crystal; symmetry; method; remark; result; experiment
rhombohedral Zr₂TaB₆; No. 166; SCAN; -; density of states within about 0.4 eV of the Fermi level 0.194 states/eV per atom; -
AlB2-type titanium diboride; No. 191; DFT (PBE); -; "density of states within about 0.4 eV of the Fermi level 0.135 states/eV per atom; shear modulus (Hill average) 258.1 GPa; Young's modulus (Hill average) 577.7 GPa; elastic constant C11 651.6 GPa; elastic constant C12 66.14 GPa; elastic constant C13 102.5 GPa"; shear modulus = 264.3 GPa, Young's modulus = 530 GPa (powder, reinforcement particulate), C11 = 690 GPa (single crystal), C12 = 48.98 GPa (single crystal, 300 K), C13 = 93 GPa (single crystal, dynamic resonance)
bcc tungsten; -; MS2; -; density of states within about 0.4 eV of the Fermi level 0.461 states/eV per atom; -
rock-salt titanium nitride; -; DFT (PBEsol); -; "density of states within about 0.4 eV of the Fermi level 0.405 states/eV per atom; shear modulus (Hill average) 205.9 GPa; Young's modulus (Hill average) 503.3 GPa; elastic constant C11 664.7 GPa; elastic constant C12 120.9 GPa; elastic constant C44 170.7 GPa"; shear modulus = 173 GPa (Brillouin scattering), Young's modulus = 450 GPa (298 K), C11 = 631 GPa (cubic), C12 = 165 GPa (cubic), C44 = 163 GPa (cubic)
tetragonal TiInN₂; No. 123; DFT-LDA; -; density of states within about 0.4 eV of the Fermi level 0.410 states/eV per atom; -
pyrite-type PtBi2; Pa-3; r2SCAN meta-GGA; doubtful; density of states within about 0.4 eV of the Fermi level 0.315 states/eV per atom; -
orthorhombic ZrCo₂Si₂; No. 69; DFT (PBEsol); -; "density of states within about 0.4 eV of the Fermi level 0.572 states/eV per atom; shear modulus (Hill average) 117.8 GPa; Young's modulus (Hill average) 295.6 GPa; highest zone-centre vibration of the computed cell 514.5 cm⁻¹; Poisson's ratio (Hill average) 0.254; longitudinal speed of sound in a polycrystal 7.304 km/s"; -
face-centered cubic gold; -; SCAN; -; density of states within about 0.4 eV of the Fermi level 0.293 states/eV per atom; -
cubic Mg₃PbSe₄; No. 221; SCAN; -; "density of states within about 0.4 eV of the Fermi level 0.025 states/eV per atom; energy of mixing from PbSe and MgSe in the Fm-3m structure 126.3 meV/atom"; -
cubic Mg₄AgAu₃; No. 229; DFT (PBEsol); -; "density of states within about 0.4 eV of the Fermi level 0.286 states/eV per atom; highest zone-centre vibration of the computed cell 264.0 cm⁻¹; energy of mixing from MgAg and MgAu in the Pm-3m structure -5.329 meV/atom"; -
B2 nickel monoaluminide; No. 221; DFT (PBE); -; density of states within about 0.4 eV of the Fermi level 0.431 states/eV per atom; -
Sc6InSnC2; Fm-3m; r2SCAN meta-GGA; -; density of states within about 0.4 eV of the Fermi level 0.336 states/eV per atom; -